Computed values

compound	space group	case	method	bulk elastic modulus [GPa]	measured
O2Pb3Sn2Sr3	#166	1 + 1 superlattice	SevenNet-0 (machine-learned potential)	56	-
half-Heusler PtSbYb	-	-	r2SCAN	95	-
Co2Mn2TiZr	#115	2 + 2 superlattice	PET-OMat-S (machine-learned potential)	145	-
AgAu	#51	1 + 1 superlattice	HISS	116	-
3R-niobium disulphide	-	-	r²SCAN+D3(BJ)	53	bulk modulus = 57 GPa (3-layer polytype, powder X-ray diffraction in a diamond anvil cell to 14 GPa)
AsPTe4Y6	#10	1 + 1 superlattice	MACE-MPA-0 (machine-learned potential)	65	-
MoPt2	I4/mmm	-	EAM (force field)	214	-
Mo2PtRuSi2	#14	2 + 2 superlattice	PET-MAD-S 1.6 (machine-learned potential)	227	-